Computed values

Task: estimate the PET-OMAD-S (machine-learned potential) result for SrAl2C2 in P-3m1.
Answer: shear modulus (Hill average) 96.16 GPa, Young's modulus (Hill average) 225.4 GPa, elastic constant C11 244.2 GPa, elastic constant C12 51.19 GPa, elastic constant C13 50.89 GPa and elastic constant C33 236.4 GPa

Q: What does B3LYP give for MgO in I4/m?
A: The volume is 14.2 Å³ per atom.
Measurements on MgO (Fm-3m) find a volume of 9.28 Å³/atom (77 K, diffraction).

Q: What does PBEsol give for HfScZn2 in Fm-3m?
A: The elastic Debye temperature is 309.4 K.

Task: estimate the HSE06+D3(BJ) result for W3NbS2Se6 in P3m1.
Answer: calculated band gap 0.00 eV

Q: What does M11-L give for GaAuYMg in F-43m (remark: doubtful)?
A: The density of states within about 0.2 eV of the Fermi level is 0.333 states/eV per atom and the mean Fermi velocity is 7.553 10⁵ m/s.

Q: What does HSEsol give for Al3Cu2Co in C2/m?
A: The volume is 12.1 Å³ per atom.

Task: estimate the PET-OMat-S (machine-learned potential) result for D019 GaFe3 in P63/mmc (uniaxially strained by +1.6% along [0001]).
Answer: lowest optical phonon at the zone centre (negative if imaginary) 124.8 cm⁻¹

Task: estimate the TM result for TaMoRu3Co3 in P4mm.
Answer: calculated band gap 0.00 eV

Q: What does r2SCAN give for AlCrS3 in Cmc21 (in the CrAlSe3 lattice)?
A: The net moment is 0.60 μB per atom.

Task: estimate the r2SCAN result for RbCrSe2 in R3m (remark: without LO-TO splitting).
Answer: top optical phonon 268 cm⁻¹

Q: What does MS-B86bl give for VNbZr2N4 in P3m1 (remark: doubtful: the average over energy may be far from the value at the Fermi level itself, and can even change the other way)?
A: The density of states within about 0.2 eV of the Fermi level is 0.390 states/eV per atom.

Task: estimate the SevenNet-0 (machine-learned potential) result for GaAl2B2P5 in Cm.
Answer: shear modulus (Hill average) 37.28 GPa, Young's modulus (Hill average) 98.76 GPa, highest zone-centre vibration of the computed cell 591.8 cm⁻¹, energy of mixing from Al3B2P5 and Ga3B2P5 in the Imm2 structure -2.319 meV/atom, Poisson's ratio (Hill average) 0.325 and Vickers hardness (empirical estimate) 5.629 GPa

Q: What does r2SCAN+D3(BJ) give for Ga3InTe3S in P3m1 ((0001) plane strained biaxially by -2%)?
A: The lowest optical phonon at the zone centre (negative if imaginary) is 17.13 cm⁻¹.

Q: What does PET-OMat-S (machine-learned potential) give for Zn3Y6Al2In in Immm?
A: The volume is 23.8 Å³ per atom.

Task: estimate the MACE-MPA-0 (machine-learned potential) result for Zn2BeOTe2 in P63mc.
Answer: volume 21.5 Å³ per atom

Q: What does MACE-MPA-0 (machine-learned potential) give for AlNiNb in F-43m?
A: The bulk modulus is 145 GPa.

Task: estimate the PBEsol result for Ru2MgB2 in P4/mbm.
Answer: density of states within about 0.2 eV of the Fermi level 0.406 states/eV per atom

Q: What does evGW0@r2SCAN give for ordered In0.5Ga0.5N in I-42d?
A: The calculated band gap is 1.21 eV.
Experiment gives In0.5Ga0.5N (alloy, wurtzite, P63mc) a band gap of 1.75 eV (film, 295 K, optical absorption).

Q: What does PBEsol give for PbHf3C in Cmcm (remark: without LO-TO splitting)?
A: The top optical phonon is 608 cm⁻¹.

Task: estimate the r2SCAN result for AlSc2Y2N5 in R3m (uniaxially strained by -1% along [1-100]) (remark: without LO-TO splitting).
Answer: top optical phonon 671 cm⁻¹

Task: estimate the r2SCAN result for Al2Ni4ZrY in P-6m2.
Answer: energy of formation -0.59 eV per atom

Q: What does EAM (force field) give for Zr2TiPt in P4/mmm (on the lattice of Zr2TiNi) (remark: without LO-TO splitting)?
A: The top optical phonon is 281 cm⁻¹.

Q: What does PBEsol give for GaIn2Sb3 in P3m1?
A: The shear modulus (Hill average) is 21.69 GPa, the Young's modulus (Hill average) is 55.99 GPa, the elastic constant C11 is 76.57 GPa, the elastic constant C12 is 30.30 GPa, the elastic constant C13 is 26.48 GPa and the elastic constant C33 is 81.46 GPa.

Q: What does HSE06 give for PtTa4 in I4/m?
A: The density of states within about 0.4 eV of the Fermi level is 0.580 states/eV per atom.

Q: What does r2SCAN give for Fe2Mn4SiGe5 in Immm?
A: The volume is 14.7 Å³ per atom.

Q: What does r2SCAN+rVV10 give for TiHfOS in R3m?
A: The calculated band gap is 0.00 eV.

Task: estimate the PBEsol result for NaIn3P2Se2 in P-4m2.
Answer: lowest optical phonon at the zone centre (negative if imaginary) 35.20 cm⁻¹

Q: What does HSE06 give for CaPd2As4 in I4/mmm?
A: The density of states within about 0.4 eV of the Fermi level is 0.169 states/eV per atom.

Q: What does PBEsol give for AuZr in P4/nmm?
A: The density of states within about 0.2 eV of the Fermi level is 0.536 states/eV per atom and the mean Fermi velocity is 5.031 10⁵ m/s.

Q: What does PBEsol give for Cr4W3Nb2 in P-3m1 (remark: without LO-TO splitting)?
A: The top optical phonon is 293 cm⁻¹.

Q: What does r2SCAN give for Mn2CaAs2 in P-3m1 ((0001) plane strained biaxially by +3%) (remark: not the ground state)?
A: The strain normal to the (0001) plane is -1.855 %.

Task: estimate the SevenNet-l3i5 (machine-learned potential) result for CuHfGeSi in P4/nmm (remark: without LO-TO splitting).
Answer: top optical phonon 318 cm⁻¹